DFT results

r2SCAN meta-GGA run on hexagonal Li₂CuP (lithium copper phosphide) in P6₃/mmc, #194, Cd_Li defect, 1 out of 16 finished: a = 4.016 Å, cell length c = 7.779 Å, mean distance between the dopant and its 11 nearest neighbours = 2.736 Å, relative change in volume per atom = 1.649 %
r2SCAN meta-GGA run on monoclinic MoTiN₂O₂(0 0 1) in C2/m, #12, 12.6 Å thick finished: calculated E_gap = 1.61 eV
DFT (PBE) run on hexagonal zinc monosulfide(112̄0), 7.7 Å thick finished: ⟨dNN⟩ = 2.292 Å, height difference between the highest and lowest nuclei in the film = 6.032 Å, smallest interatomic separation = 2.264 Å
DFT (PBE) run on trigonal HfW₅N₆ (hafnium tungsten nitride) in P3̄1m, #162, (101̄0) facet, 8.6 Å thick finished: calculated E_gap = 0.00 eV
DFT (PBEsol) run on trigonal ordered HgSe₀.₅Te₀.₅ in P3m1, #156, Au_Hg defect (next to 3 Se and 1 Te), 1 out of 18 finished: a = 4.447 Å, cell length c = 7.344 Å, mean distance between the dopant and its 4 nearest neighbours = 2.612 Å, relative change in volume per atom = -1.193 %
PET-MAD-S 1.6 (machine-learned potential) run on monoclinic NbMoAs₂ (niobium molybdenum arsenide) in P2₁/m, #11 finished: GH = 71.82 GPa, VRH-averaged elastic modulus E = 184.3 GPa
DFT-LDA run on orthorhombic Ga₃PSb₂(1 0 0) in Imm2, #44, 4.2 Å thick finished: calculated direct band gap = 1.521 eV
LDA+SOC run on TaS2 in R-3m, sheet, 1 layer finished: electron work function = 5.32 eV; vs expt.: TaS2 (P63/mmc): work function 5.6 eV
MACE-MPA-0 (machine-learned potential) run on BaSrZr2O6 in Fm-3m finished: enthalpy of formation = -3.36 eV/atom
RPBE run on HfNiSi in F-43m, (110) surface, 6.1 Å film finished: electron work function = 3.93 eV
PET-OMat-S (machine-learned potential) run on monoclinic Cr3Se4 in C2/m, (110) surface, 3.5 Å film finished: specific surface energy = 0.39 J/m2
DFT (PBEsol) run on MnAs in Pnma, (100) surface, 10.8 Å film finished: magnetic moment = 1.20 μ_B/atom
DFT (PBEsol) run on rhombohedral AlInAsSb(112̄0) in R3m, #160, 7.8 Å thick finished: electron work function = 3.93 eV
DFT (PBEsol) run on tetragonal TiHfPbSrO₆ in I4̄, #82 (remark: doubtful: it includes the strain energy of another functional's geometry) finished: mixing enthalpy with respect to I4/m Sr₂HfTiO₆ and I4/m Pb₂HfTiO₆ = -1.144 meV atom⁻¹
BLYP run on trigonal ordered GaP₀.₅Sb₀.₅ in P3m1, #156, Mg_Ga defect (next to 3 P and 1 Sb), 1 out of 18 (remark: doubtful: it includes the strain energy of another functional's geometry) finished: substitution energy E_sub = -0.99 eV
GW (G0W0 from PBEsol) run on t-zirconium(IV) oxide finished: calculated E_gap = 5.66 eV; vs expt.: band gap 5.8 eV (tetragonal)